DFT results

Formula, Symmetry, Case, experiment, Theory, Remark, Result
AlGaN5Sc3, Imm2, "(010) surface, 4.4 Å slab", -, DFT-r2SCAN, -, IP 4.0 eV
Al7As3InP5, Cm, "neutral Al monovacancy (site 7 of 7), 32 atoms/cell", -, DFT-PBEsol, -, net μ_spin per cell 1.004 μB
Co3Ta, P6_3/mmc, -, Co3Ta (Pm-3m): volume 12.36 Å³/atom (diffraction), PET-OMat-S (machine-learned potential), -, volume 12 Å3/atom
MgGeP2, I-42d, "As substituting for P, 1 in 16", -, DFT-HSE06, doubtful: it includes the strain energy of another functional's geometry, substitution energy E_sub 0.1 eV
In4PdY5, P4/mmm, "(110) surface, 5.0 Å slab", -, DFT (LDA), -, WF 2.9 eV
CsFeMo2O8, P-3, -, -, DFT-PBEsol, not the ground state, highest spin moment of any atom 3.886 μB
CoPt4, I4/mmm, "neutral Pt antisite on the Co site, 25 atoms/cell", -, DFT-r2SCAN, doubtful, net μ_spin per cell 14.42 μB
Ba3Sb4Sc2, C2/m, "neutral Sb monovacancy (3-fold site), 36 atoms/cell", -, r2SCAN+D3(BJ), -, net μ_spin per cell 1 μB; highest spin moment of any atom 0.176 μB
CaF12Sb2, C2, -, -, r2SCAN+D3(BJ), -, E_form -2.9 eV per atom
W5Mo3, P4/mmm, "(110) surface, 11.1 Å film", -, DFT-HSE06, doubtful, density of electronic states g(E) within roughly 0.2 eV on either side of the Fermi level 0.592 states/eV per atom
CsHgBiF6, P312, "neutral F vacancy, 27-atom cell", -, DFT-HSE06, -, mean outward relaxation of the nearest neighbours around the defect -0.075 Å; max. displacement of host atoms 0.963 Å
GeSbTa, P4/nmm, "(100) surface, 7.4 Å slab", -, DFT-r2SCAN, -, ⟨dNN⟩ 2.706 Å; vertical distance between the film's topmost and bottommost nuclei 5.700 Å; minimum atomic pair distance r_min 2.576 Å